DFT results

We ran HSE06 on monoclinic AuScS<sub>2</sub> (C2/c) and found that its calculated least direct gap is 2.07 eV, its calculated band gap with spin-orbit coupling is 1.79 eV and its calculated least direct gap with spin-orbit coupling is 1.99 eV.
We ran r²SCAN+U on monoclinic Co<sub>8</sub>O<sub>2</sub>(TeO<sub>6</sub>)(AsO<sub>4</sub>)<sub>2</sub> (P2<sub>1</sub>/c) and found that its calculated least direct gap is 1.72 eV and its calculated band gap with spin-orbit coupling is 1.72 eV.
When monoclinic CoB<sub>2</sub>S<sub>4</sub>O<sub>16</sub> (P2<sub>1</sub>/c) is calculated with HSE06, the calculated least direct gap is 5.10 eV.
We ran HSE06 on triclinic C<sub>12</sub>H<sub>26</sub>Br<sub>2</sub>CaN<sub>6</sub>O<sub>8</sub> (P-1) and found that its calculated least direct gap is 5.65 eV and its calculated band gap with spin-orbit coupling is 5.53 eV.
When Cs2WS4 (Pnma) is calculated with HSE06, the calculated least direct gap is 3.00 eV, the calculated band gap with spin-orbit coupling is 3.00 eV and the calculated least direct gap with spin-orbit coupling is 3.00 eV.
When orthorhombic Sb<sub>2</sub>Te<sub>2</sub>S (Pnma) is calculated with HSE06, the calculated least direct gap is 0.44 eV, the calculated band gap with spin-orbit coupling is 0.37 eV and the calculated least direct gap with spin-orbit coupling is 0.43 eV.
When monoclinic ordered Sn<sub>0.5</sub>Ge<sub>0.5</sub>S (P2<sub>1</sub>/m) is calculated with HSE06, the calculated least direct gap is 1.53 eV, the calculated band gap with spin-orbit coupling is 1.13 eV and the calculated least direct gap with spin-orbit coupling is 1.52 eV.
When tetragonal LiZnPS<sub>4</sub> (I-4) is calculated with HSE06, the calculated least direct gap is 4.30 eV and the calculated band gap with spin-orbit coupling is 3.85 eV. As measured, LiZnPS4 (I-4) has an optical gap of 3.38 eV (at an unstated temperature).
We ran HSE06 on monoclinic ordered Na<sub>1.5</sub>Li<sub>0.5</sub>CO<sub>3</sub> (C2/m) and found that its calculated least direct gap is 6.33 eV and its calculated band gap with spin-orbit coupling is 6.29 eV.
When monoclinic K<sub>2</sub>Mn<sub>3</sub>Br<sub>8</sub> (C2/m) is calculated with r²SCAN+U+rVV10, the calculated least direct gap is 3.96 eV.
When tetragonal Ba<sub>3</sub>Sc<sub>2</sub>O<sub>6</sub> (I4/mmm) is calculated with HSE06, the calculated least direct gap is 3.42 eV and the calculated band gap with spin-orbit coupling is 3.42 eV.
When orthorhombic MgTi<sub>2</sub>O<sub>5</sub> (Cmcm) is calculated with HSE06, the calculated least direct gap is 4.56 eV and the calculated band gap with spin-orbit coupling is 4.52 eV. Experimentally, it has a band gap of 3.4 eV (pseudobrookite) and a band gap of 3.6 eV (298 K).
When trigonal SrPtGeO<sub>6</sub> (P-31c) is calculated with HSE06, the calculated least direct gap is 0.45 eV.
We ran HSE06 on Cs2TeI4Br2 (I4/mmm) and found that its calculated least direct gap is 2.29 eV, its calculated band gap with spin-orbit coupling is 1.72 eV and its calculated least direct gap with spin-orbit coupling is 2.02 eV.
When tetragonal Cd<sub>3</sub>BeTe<sub>4</sub> (I-42m) is calculated with GW (G0W0@r²SCAN), the calculated least direct gap is 2.35 eV, the quasiparticle weight at valence top is 0.78, the quasiparticle weight at conduction bottom is 0.80, the calculated band gap with spin-orbit coupling is 2.09 eV and the calculated least direct gap with spin-orbit coupling is 2.09 eV.
When orthorhombic AlCm<sub>3</sub>S<sub>6</sub> (Cmc2<sub>1</sub>) is calculated with HSE06, the calculated least direct gap is 3.08 eV and the calculated band gap with spin-orbit coupling is 2.99 eV.
We ran HSE06 on orthorhombic perovskite CaCrO<sub>3</sub> and found that its calculated least direct gap is 2.34 eV.
When monoclinic Ba<sub>3</sub>AsN (C2/m) is calculated with HSE06, the calculated least direct gap is 1.58 eV and the calculated band gap with spin-orbit coupling is 1.55 eV.
When tetragonal KTlCdF<sub>4</sub> (I4mm) is calculated with HSE06, the calculated least direct gap is 5.15 eV, the calculated band gap with spin-orbit coupling is 4.94 eV and the calculated least direct gap with spin-orbit coupling is 4.94 eV.
When monoclinic CsLaCdO<sub>3</sub> (P2<sub>1</sub>/m) is calculated with HSE06, the calculated least direct gap is 3.62 eV and the calculated band gap with spin-orbit coupling is 3.55 eV.
We ran HSE06 on beta-CoSO<sub>4</sub> and found that its calculated least direct gap is 5.04 eV.
We ran HSE06 on monoclinic Na<sub>2</sub>Hg<sub>2</sub>PoO<sub>6</sub> (C2/m) and found that its calculated least direct gap is 3.07 eV, its calculated band gap with spin-orbit coupling is 2.78 eV and its calculated least direct gap with spin-orbit coupling is 3.09 eV.
We ran HSE06 on monoclinic Mn<sub>2</sub>ZrF<sub>8</sub>·6H<sub>2</sub>O (C2/c) and found that its calculated least direct gap is 5.52 eV.
When orthorhombic Ba<sub>3</sub>AlSe<sub>4</sub>Cl (Pnma) is calculated with HSE06, the calculated least direct gap is 3.91 eV and the calculated band gap with spin-orbit coupling is 3.77 eV.
When monoclinic Ba<sub>4</sub>Pd<sub>2</sub>PtO<sub>10</sub> (P2<sub>1</sub>/c) is calculated with r2SCAN, the calculated least direct gap is 1.16 eV and the calculated band gap with spin-orbit coupling is 1.09 eV.
We ran HSE06 on monoclinic Hg<sub>2</sub>TcO<sub>2</sub>F<sub>4</sub> (C2/m) and found that its calculated least direct gap is 2.39 eV.
When cubic perovskite SrHfO<sub>3</sub> is calculated with HSE06, the calculated least direct gap is 5.65 eV, the calculated band gap with spin-orbit coupling is 5.29 eV and the calculated least direct gap with spin-orbit coupling is 5.47 eV. Experimentally, it has a band gap of 6.1 eV (cubic perovskite). Experimentally, SrHfO3 (Pnma) has a band gap of 6.1 eV (film, spectroscopic ellipsometry).
We ran HSE06 on trigonal La<sub>3</sub>Co<sub>2</sub>ScO<sub>9</sub> (P-3m1) and found that its calculated least direct gap is 3.92 eV and its calculated band gap with spin-orbit coupling is 3.83 eV.
We ran HSE06 on Cs2KU2Si4O14 (P2/m) and found that its calculated least direct gap is 3.08 eV.
We ran r²SCAN+rVV10 on monoclinic Na<sub>2</sub>SnSe<sub>3</sub> (P2<sub>1</sub>/c) and found that its calculated least direct gap is 1.80 eV and its calculated band gap with spin-orbit coupling is 1.75 eV.
We ran r2SCAN on monoclinic Ca<sub>2</sub>AlOsO<sub>6</sub> (P2<sub>1</sub>/c) and found that its calculated least direct gap is 1.18 eV and its calculated band gap with spin-orbit coupling is 0.87 eV.
We ran GW (G0W0@r²SCAN) on triclinic MgNb<sub>4</sub>O<sub>10</sub> (P1) and found that its calculated least direct gap is 1.22 eV, its quasiparticle weight at valence top is 0.70, its quasiparticle weight at conduction bottom is 0.72, its calculated band gap with spin-orbit coupling is 1.18 eV and its calculated least direct gap with spin-orbit coupling is 1.21 eV.